First-principles data

Task: estimate the PBEsol result for CaCl5Ti in C2/c, no. 15 (uniaxial strain ∥ [001]: -0.75%).
Answer: volume 25.6 Å³ per atom

Q: What does SevenNet-0 (machine-learned potential) give for manganese chromite in Fd-3m, no. 227?
A: The volume is 11.3 Å³ per atom.
In the lab, MnCr2O4 (Fd-3m) shows a volume of 10.72 Å³/atom (diffraction).

Task: estimate the LDA result for orthorhombic tin selenide in Pnma, no. 62 ((100) in-plane biaxial strain of -1.6%).
Answer: volume 25.0 Å³ per atom
Experimentally, unstrained SnSe (Fm-3m) has a volume of 27.27 Å³/atom (diffraction).

Q: What does PBEsol give for ordered Si0.5Ge2.5N4 in Pm, no. 6 (uniaxial strain ∥ [001]: +1.5%)?
A: The volume is 12.1 Å³ per atom.

Task: estimate the PBEsol result for CoRuTaTi in Pmmm, no. 47.
Answer: volume 14.2 Å³ per atom

Task: estimate the PBEsol result for RhRu2Ta in P4/mmm, no. 123.
Answer: volume 14.3 Å³ per atom

Task: estimate the r2SCAN+D3(BJ) result for CdSnO2 in P4mm (at 2 GPa).
Answer: volume 15.9 Å³ per atom

Q: What does revTPSS give for SrSnN2 in P4/nmm (at 20 GPa)?
A: The volume is 14.6 Å³ per atom.